Simulation summary

DFT-HSE06 predicts that Bi2Ge7Te10 (R3m) has a computed band gap of 0.3 eV.
DFT-HSE06 predicts that tetragonal LiTaAs2 (I-42d) has a computed band gap of 0.9 eV.
In experiments on TlTaS3 (Pnma), the optical gap is 0.78 eV (at an unstated temperature). r2SCAN+rVV10 predicts that hexagonal TlTaS3 (P63mc) has a computed band gap of 0.0 eV.
DFT-HSE06 predicts that K2ThF6 (P-62m) has a computed band gap of 8.9 eV.
DFT-r2SCAN predicts that tetragonal Y3C4S (P4/mmm) has a computed band gap of 0.0 eV.
DFT-r2SCAN gives cubic AcCu3Mn4O12 (Im-3) a computed band gap of 0.0 eV.
DFT-HSE06 gives Cs3AuBr2 (Immm) a computed band gap of 3.8 eV.
DD-RSH-CAM with spin-orbit coupling predicts that Ba2SbI (R-3m) has a computed band gap of 1.7 eV.
DFT-HSE06 predicts that K3Na3Au2S4 (R32) has a computed band gap of 3.4 eV.
DFT-r2SCAN predicts that triclinic Cu5Ni2O7 (P1) has a computed band gap of 0.6 eV.
DFT-HSE06 gives monoclinic Li2TcCl6 (C2/m) a computed band gap of 3.3 eV.
DFT-r2SCAN gives cubic Rb2KTlF6 (Fm-3m) a computed band gap of 4.5 eV.